First-principles data

formula	symmetry	case	experiment	method	remark	V/N [Å³/atom]
Rh2NiCu4	I4/mmm	-	-	DFT-HSE06	doubtful: the cell isn't fully relaxed	14.1
Zn2BC2	I4/mmm	-	-	PET-OMat-S (machine-learned potential)	-	10.8
InGa₂AlSb₄	P3m1, no. 156	-	-	DFT-HSE06	-	30.5
Hg₂GeSiAs₄	I4̄, no. 82	-	-	SOGGA	-	24.2
Ga₄NSb₃	Pmm2, no. 25	-	-	PET-MAD-S 1.6 (machine-learned potential)	-	23.6
Pb5CdSe6	C2/m	-	-	PET-MAD-S 1.6 (machine-learned potential)	-	28.5
SrLaZnNbO₆	P1, no. 1	-	-	DFT-PBEsol	-	12.6
cubic CaSiO₃ perovskite	-	+2% uniaxial strain along [001]	unstrained CaSiO3 (P-1): volume 13.36 Å³/atom (diffraction)	DFT-PBEsol	-	9.2
Mg3SSe2	Immm	+2% biaxial strain in the (001) plane	-	PET-OMat-S (machine-learned potential)	-	20.4
fluorite-type LaH₂	Fm3̄m, no. 225	+1% biaxial strain in the (110) plane	unstrained LaH2 (Fm-3m): volume 15.17 Å³/atom (diffraction)	r²SCAN+D4	-	15.1
PtNi₂Si₃	P4/mmm, no. 123	-	-	BEEF-vdW	-	12.5
Mg₂Zn₃O₅	I4̄m2, no. 119	-3% biaxial strain in the (001) plane	-	PET-OMat-S+D3(BJ) (machine-learned potential)	-	11.8
Sn₃PbSi	R3m, no. 160	-	-	HSEsol	-	31.9
Ba₂HfTiRh₂As₄	C222, no. 21	-	-	DFT-HSE06	-	22.7
gamma-Ca₂SiO₄	Pnma, no. 62	-	volume 13.72 Å³/atom (diffraction)	rigid-ion Morse (force field)	-	13.9
Ta₂N	P6₃/mmc, no. 194	-	-	r²SCAN-L	-	13.5
BaCaAu₄Si₄	Cmmm, no. 65	-	-	rMS-RPBEl	-	20.0
CoPt₂Ni	P2/m, no. 10	+1.2% biaxial strain in the (001) plane	-	DFT (LDA)	-	13.0
Al₃BAs₃Sb	P3m1, no. 156	-	-	MACE-MPA-0 (machine-learned potential)	-	22.5
LaAlGe	I41md	-	volume 23.23 Å³/atom (diffraction)	BEEF-vdW	-	23.8
RbKAgAs	P2₁/m, no. 11	-	-	DFT-HSE06	-	32.1
NaIrS₂	R3m, no. 160	-	-	DFT-r2SCAN	-	18.2
AgInSeS	I2₁2₁2₁, no. 24	-	-	DFT-PBEsol	-	25.5
4H-ZnS	-	+0.5% uniaxial strain along [0001]	unstrained ZnS (4-layer polytype, P63mc): volume 19.81 Å³/atom (diffraction)	DFT (LDA)	-	18.5